Compound  Symmetry  System  experimental value  Functional  Remark  Result
rhombohedral AcGaF$_6$  R$\bar{3}$m  -  -  DFT (PBEsol)  -  bulk modulus 108 GPa
orthorhombic MgCu$_2$SiS$_4$  Pmn2$_1$  biaxially strained by +1.5% in the (001) plane, cell otherwise fixed  unstrained MgCu2SiS4 (orthorhombic, Pmn21): band gap = 3.2 eV  r²SCAN+D4  -  calculated band gap 2.06 eV
CuZn3Te4  P-43m  +2% biaxial strain in the (110) plane, other dimensions held  -  DFT (r2SCAN)  -  mean distance to the nearest neighbour 2.621 Å; shortest distance from Te to its first shell of neighbours 2.591 Å; longest distance from Te to its first shell of neighbours 2.674 Å
trigonal CdZn$_7$S$_7$Se  P3m1  -  -  DFT (r2SCAN)  doubtful  lattice thermal conductivity along the c axis at 300 K 5.822 W/(m K)
cubic Sc$_6$Ga$_2$O  Fm$\bar{3}$m  -  -  WC  -  calculated band gap 0.00 eV
β-AuSe  C2/m  +1.5% uniaxial strain along [001]  -  HISS+SOC  doubtful  calculated smallest direct gap 1.814 eV
tetragonal LaAg$_2$GeSi  I4mm  -  -  SevenNet-l3i5 (machine-learned potential)  -  lowest optical phonon at the zone centre (negative if imaginary) 68.84 cm⁻¹
tetragonal AgCuHgGeS$_4$  I$\bar{4}$  -  -  hybrid DFT (HSE06)  -  volume 21.7 Å³ per atom
tetragonal BeZnGe$_2$N$_4$  I$\bar{4}$  under 3 GPa pressure  -  DFT (PBEsol)  -  static dielectric constant 10.0
rhombohedral LaH$_2$Br  R$\bar{3}$m  -  -  rVV10  -  volume 18.8 Å³ per atom
orthorhombic WPdPt  Cmcm  -  -  HSEsol  -  density of states within about 0.2 eV of the Fermi level 0.469 states/eV per atom
orthorhombic Sc$_2$Ru$_3$Sn  Cmmm  -  -  DFT (r2SCAN)  -  lattice constant a 4.452 Å; lattice constant b 13.52 Å; lattice constant c 3.243 Å; density 8.710 g/cm³; mean distance to the nearest neighbour 2.754 Å
triclinic AsSe$_2$S$_3$F  P1  -  -  HSE06+D3(BJ)  doubtful: it relaxed to a cell whose proportions differ from the given one's by over 8%  volume 23.6 Å³ per atom
tetragonal Cs$_2$SnCl$_4$I$_2$  I4/mmm  -  -  DFT (PBEsol)  -  bulk modulus 11 GPa
Ag2AlBSe4  I-4  -  -  DD-r²SCANH  -  calculated band gap 2.71 eV
tetragonal GeSiC$_2$  P$\bar{4}$m2  under 10 GPa pressure  -  hybrid DFT (HSE06)  -  calculated band gap 2.30 eV
tetragonal Mg$_3$SnSe$_4$  P4/mmm  -  -  DFT (PBEsol)  -  calculated band gap 0.00 eV
tetragonal Sc$_2$RuIn  P4/mmm  under 1 GPa pressure  -  hybrid DFT (HSE06)  doubtful; without LO-TO splitting  highest zone-center phonon 320 cm⁻¹
rhombohedral CdSb$_2$PbO$_6$  R3  -  -  BLYP  -  volume 18.3 Å³ per atom
ZnIn2S2Se2  P1  at 8 GPa  -  hybrid DFT (HSE06)  -  calculated band gap 2.26 eV
monoclinic K$_2$GaYO$_4$  P2/m  in the unit cell of K$_2$GaInO$_4$  -  HISS+SOC  -  calculated band gap 5.73 eV
tetragonal oxygen (O)  P4$_2$/mnm  under 1.5 GPa pressure  -  rVV10  -  largest spin moment on one atom 0.811 μB
beta-tungsten diphosphide  -  -1% equibiaxial strain in (001)  -  HISS  -  density of states within about 0.2 eV of the Fermi level 0.122 states/eV per atom; energy relative to the unstrained cell 4.339 meV/atom; mean in-plane stress, positive in tension -4.900 GPa
rhombohedral CuAlSn$_2$O$_6$  R3  -  -  hybrid DFT (HSE06)  -  elastic constant C44 66.85 GPa; Poisson's ratio (Hill average) 0.301; longitudinal speed of sound in a polycrystal 6.723 km/s; transverse speed of sound in a polycrystal 3.588 km/s; elastic Debye temperature 539.2 K
monoclinic BaAs$_2$  C2/c  -  BaAs2 (Pc): volume = 28.99 Å³/atom (diffraction)  hybrid DFT (HSE06)  -  volume 28.6 Å³ per atom
tetragonal sodium fluoride (NaF)  I4/mmm  -  NaF (Fm-3m): volume = 12.44 Å³/atom (303 K, diffraction)  DFT (LDA)  -  volume 16.3 Å³ per atom
trigonal AsSeCl  P3m1  -  -  PBEsol+D3  -  formation energy -0.51 eV per atom
Zn6TiO8  Fm-3m  +1.5% uniaxial strain along [111]  -  hybrid DFT (HSE06)  -  calculated band gap 3.26 eV
Nb6PdGa  Pm-3  -  -  DFT (LDA)  -  density of states within about 0.2 eV of the Fermi level 1.542 states/eV per atom
monoclinic Pb$_4$Se$_2$TeS  Cm  -  -  DFT (r2SCAN)  -  formation energy -0.63 eV per atom
orthorhombic Cs$_2$PdClBr$_3$  Amm2  -  -  SevenNet-0 (machine-learned potential)  -  shear modulus (Hill average) 3.47 GPa; Young's modulus (Hill average) 9.06 GPa; Poisson's ratio (Hill average) 0.304; longitudinal speed of sound in a polycrystal 1.866 km/s; transverse speed of sound in a polycrystal 0.990 km/s; elastic Debye temperature 93.79 K
Li4BaP2  R-3m  on the lattice of Li4BaAs2  -  RS-DDH  -  calculated smallest direct gap 1.991 eV